{"compound": "rocksalt TiC", "method": "r2SCAN-L", "cell volume per atom [A^3/atom]": 10.2, "observed": "volume 10.13 Å³/atom (diffraction)"}
{"compound": "MoSi3C4", "space_group": "Cm", "method": "DFT (PBEsol)", "cell volume per atom [A^3/atom]": 11.0}
{"compound": "rhombohedral Ga2O3", "space_group": "R3m", "system": "biaxial ε∥ = -1%, (0001) plane", "method": "BEEF-vdW", "cell volume per atom [A^3/atom]": 10.6, "observed": "unstrained Ga2O3 (C2/m): volume 10.44 Å³/atom (273 K, diffraction)"}
{"compound": "orthorhombic Al5N3O3", "space_group": "Pmm2", "method": "DFT (PBEsol)", "cell volume per atom [A^3/atom]": 11.3}